Simulation summary

[DFT-r2SCAN] NiAs-type NiTe (space group P63/mmc): V/N = 18 Å³ per atom; vs lab value: volume = 18.15 Å³/atom (diffraction)